DFT results

We ran hybrid DFT (HSE06) on wurtzite-derived zinc silicon nitride ([001]–[100] shear strain: +1.8%) and found that its computed minimum direct band gap is 5.155 eV.
When SrO2 (Pa-3) is calculated with hybrid DFT (HSE06) (remark: without LO-TO splitting), the top zone-centre optical mode is 941 cm-1. In the lab, SrO2 (I4/mmm) shows a highest zone-centre phonon of 865 cm⁻¹ (powder, Raman).
When 4H-SnS2 (P63mc) (+2% biaxial strain in the (0001) plane) is calculated with PET-MAD-S 1.6+D3(BJ) (machine-learned potential), the strain energy is 9.114 meV/atom and the direction-averaged in-plane stress σip (positive for tension) is 3.099 GPa.
When rhombohedral BaMg2Pt (R3m, rhombohedral) is calculated with DFT (PBEsol), the N(E) within ~0.2 eV of EF is 0.616 states/eV per atom, the mean Fermi velocity ⟨vF⟩ is 4.459 10⁵ m/s, the arithmetic mean of the Voigt and Reuss shear moduli is 11.80 GPa, the modulus of elasticity (Hill average) is 32.12 GPa, the C11 is 70.57 GPa and the C12 is 43.85 GPa.
We ran hybrid DFT (HSE06) on tetragonal Ag3BiS4 (I-42m, tetragonal) (remark: doubtful) and found that its computed minimum direct band gap is 0.242 eV.
We ran TM on LiLa2AuO2Se2 (P-4m2) (+2.4% biaxial strain in the (001) plane) and found that its computed band-gap energy is 1.38 eV.
We ran rVV10 on monoclinic SnF3 (C2/m, monoclinic) and found that its lowest ω_opt(Γ) (< 0 if imaginary) is 47.03 cm-1.
When monoclinic CaZrP2O8 (C2/m, monoclinic) is calculated with r²SCAN+D3(BJ), the heat of formation is -3.06 eV/atom.
We ran MACE-MPA-0 (machine-learned potential) on cubic TiGe (P213, cubic) and found that its cell volume per atom is 16.0 Å³/atom.
We ran mBEEF on rhombohedral ScIn3Se6 (R3m, rhombohedral) and found that its average electron effective mass is 0.33 m_e.
We ran MACE-MPA-0 (machine-learned potential) on HfNb2V3N6 (P312) and found that its lowest ω_opt(Γ) (< 0 if imaginary) is 88.71 cm-1.
When tetragonal Ba3PdO4 (I4/mmm, tetragonal) is calculated with hybrid DFT (HSE06), the computed band-gap energy is 3.61 eV.
When tetragonal NiZn3 (I4/mmm, tetragonal) (constrained to the NiAu3 lattice) is calculated with DFT (r2SCAN), the avg. NN distance rNN is 2.808 Å and the average distance from the Zn site to its 12 nearest neighbors is 2.816 Å.
We ran MACE-MPA-0 (machine-learned potential) on Ba4Zn2Sb3P (Cm) (remark: without LO-TO splitting) and found that its top zone-centre optical mode is 221 cm-1.
When cubic TaIrSi (F-43m, cubic) (uniaxially strained by -4.5% along [111]) is calculated with PET-MAD-S 1.6 (machine-learned potential), the lowest ω_opt(Γ) (< 0 if imaginary) is 202.7 cm-1.
When tetragonal HfTi2Mg (P4/mmm, tetragonal) is calculated with PET-MAD-S 1.6 (machine-learned potential), the bulk modulus K is 85 GPa.
We ran PET-OMAD-S (machine-learned potential) on tetragonal TaTiRu6 (P4/mmm, tetragonal) and found that its bulk modulus K is 268 GPa.
When In3GaAs3Sb (Pm) is calculated with PET-OMat-S (machine-learned potential), the cell volume per atom is 29.8 Å³/atom.
We ran PET-MAD-S 1.6 (machine-learned potential) on Hf2Ta3VC4 (C2) and found that its cell volume per atom is 13.2 Å³/atom.
We ran HISS+SOC on MgCu2Zn (Cmmm) (on the lattice of MgPd2Zn) and found that its N(E) within ~0.2 eV of EF is 0.211 states/eV per atom and its mean Fermi velocity ⟨vF⟩ is 14.40 10⁵ m/s.
We ran DFT (r2SCAN) on SrCa5P3At3 (Cm) (at 4.5 GPa) and found that its lowest ω_opt(Γ) (< 0 if imaginary) is 62.54 cm-1, its mean clamped-ion dielectric constant is 6.051 and its direction-averaged n(0) is 2.460.
When rhombohedral Gd2Ir3Ga (R-3m, rhombohedral) is calculated with PBEsol+U, the N(E) within ~0.4 eV of EF is 0.607 states/eV per atom, the spin polarisation near the Fermi level is 6.83 % and the highest spin magnetic moment among all atomic sites is 6.928 μB.
We ran hybrid DFT (HSE06) on tetragonal Y4RuCo (I422, tetragonal) and found that its N(E) within ~0.4 eV of EF is 0.784 states/eV per atom.
We ran DFT (PBEsol) on rhombohedral MoPt3 (R-3m, rhombohedral) (remark: without LO-TO splitting) and found that its top zone-centre optical mode is 238 cm-1.
When tetragonal ordered Sc0.5In0.25Al0.25N (P4mm, tetragonal) is calculated with ωB97X, the computed minimum direct band gap is 6.296 eV.
We ran DFT (PBEsol) on tetragonal AgInI4 (I-4, tetragonal) and found that its Debye temperature from elastic constants is 92.72 K.
When α-PbO2-type germanium(IV) oxide (Pbcn, orthorhombic) is calculated with rigid-ion Morse (force field), the lowest ω_opt(Γ) (< 0 if imaginary) is 195.9 cm-1.
When TaNb3Mo4 (Pmmm) is calculated with HISS, the lowest ω_opt(Γ) (< 0 if imaginary) is 87.59 cm-1.
When tetragonal Ag2PS4 (I-42m, tetragonal) is calculated with WC, the cell volume per atom is 23.1 Å³/atom.
We ran PET-OMat-S (machine-learned potential) on Lu2O2Te (P-3m1) (-1% biaxial strain in the (10-10) plane) and found that its strain energy is 2.296 meV/atom and its direction-averaged in-plane stress σip (positive for tension) is -2.125 GPa.
We ran DFT (r2SCAN) on tetragonal Mg5ZnO6 (P-4m2, tetragonal) and found that its computed band-gap energy is 2.82 eV.
We ran MS2 on trigonal CsAu3Se2 (P-3m1, trigonal) (remark: doubtful: it includes the strain energy of another functional's geometry) and found that its heat of formation is -0.38 eV/atom.